compound & symmetry & method & remark & net spin moment [Bohr magnetons per atom] & measured \\
\hline
Cd3Bi4Sb2 & P-1, No. 2 & r²SCAN+rVV10 & - & 0.00 & - \\
Li5GeP3 & C2/c & DFT (r2SCAN) & - & 0.00 & - \\
Sc4Te3Se & Cmmm, No. 65 & r²SCAN+rVV10 & - & 0.00 & - \\
Zn8Ti7SnN16 & P1 & r²SCANh & - & 0.00 & - \\
Zn2NBr & Pnma & r²SCAN+rVV10 & - & 0.00 & - \\
Ti5Sb3 & Pnma, No. 62 & r²SCAN+rVV10 & the magnetic order is undecided & 0.00 & - \\
cubic perovskite ThTaN3 & - & DFT (r2SCAN) & - & 0.00 & - \\
BaMg3Cd12Te16 & I-43m & HSEsol & - & 0.00 & - \\
Ba3PbTa2O9 & P-3m1, No. 164 & DFT (r2SCAN) & - & 0.00 & - \\
CsAuSiS3 & C2/m, No. 12 & r²SCAN+rVV10 & - & 0.00 & - \\
LaUO4 & R-3m, No. 166 & DFT (r2SCAN) & - & 0.00 & - \\
SrAgO2 & C2/m, No. 12 & hybrid DFT (HSE06) & - & 0.00 & - \\
TbAgTe2 & P-421m, No. 113 & rev-vdW-DF2 & 4f moments left out & 0.00 & - \\
MnFe4SiB2 & I4/mcm, No. 140 & DFT (r2SCAN) & - & 1.38 & MnFe4SiB2 (alloy, tetragonal Cr5B3 type, I4/mcm): saturation moment per atom 1.065 μB (5 K, SQUID magnetometry) \\
MgZr3 & Pm-3m & r²SCAN+rVV10 & - & 0.00 & - \\
La16VSi11 & P-4 & DFT (r2SCAN) & the magnetic order is undecided & 0.25 & - \\
Cu2MgIn2S5 & C222, No. 21 & DFT (r2SCAN) & - & 0.00 & - \\
Cs7CaPd4I24 & Cm, No. 8 & HSEsol & - & 0.00 & - \\
Co2Nb4Te13 & C2/m, No. 12 & r²SCAN+rVV10 & - & 0.00 & - \\
Ho2Ti2O7 pyrochlore & - & DFT (r2SCAN) & 4f moments left out & 0.00 & - \\
La2Hf2O7 & P21/c, No. 14 & DFT (r2SCAN) & - & 0.00 & - \\
LiInO2 & I41/amd, No. 141 & hybrid DFT (HSE06) & - & 0.00 & - \\
NaC6H3O5N2·H2O & C2, No. 5 & r²SCAN+rVV10 & - & 0.00 & - \\
Cu3As & P63/mmc & DFT (r2SCAN) & - & 0.00 & - \\
SnGeO4 & Cmmm, No. 65 & r²SCAN+rVV10 & - & 0.00 & - \\
TlMo6S8 & R-3 & DFT (r2SCAN) & the magnetic order is undecided & 0.07 & - \\
chernovite-(Y) (YAsO4) & - & DFT (r2SCAN) & - & 0.00 & - \\
LiPbI3 & P-3, No. 147 & DFT (r2SCAN) & - & 0.00 & - \\
Zr5N6 & P63/mcm, No. 193 & DFT (r2SCAN) & - & 0.00 & - \\
Mn5Ge3 & P63/mcm, No. 193 & DFT (r2SCAN) & - & 1.92 & saturation moment per atom 1.56 μB (hexagonal Mn5Si3 (D8_8) type, earlier measurement) \\
CaAl2P2 & P63/mmc & DFT (r2SCAN) & - & 0.00 & - \\
scheelite-type CaMoO4 & I41/a & DFT (r2SCAN) & - & 0.00 & - \\